Simulation summary

When cubic Zn$_{3}$CdSe$_{4}$ in P-43m (cell parameters taken from MgZn$_{3}$Se$_{4}$) is calculated with GLLB-SC, the theoretical E$_{g}$ is 2.07 eV. When Zn3CdSe4 (alloy, F-43m) is measured, the band gap is 2.46 eV (film, 15 K, photoluminescence).
We ran PET-OMAD-S (machine-learned potential) on CsNa2BN2 in I4/mmm and found that its B$_{0}$ is 43 GPa.
We ran r²SCAN+rVV10 on Ti3S2Se4 in P-3m1 (on the lattice of Ge3S2Se4) (remark: without LO-TO splitting) and found that its highest Γ-point phonon frequency is 359 cm^-1.
We ran DFT-HSE06 on rhombohedral SnPb$_{2}$Mg$_{2}$S$_{5}$ in R3m (under an applied pressure of 3 GPa) and found that its theoretical E$_{g}$ is 0.55 eV.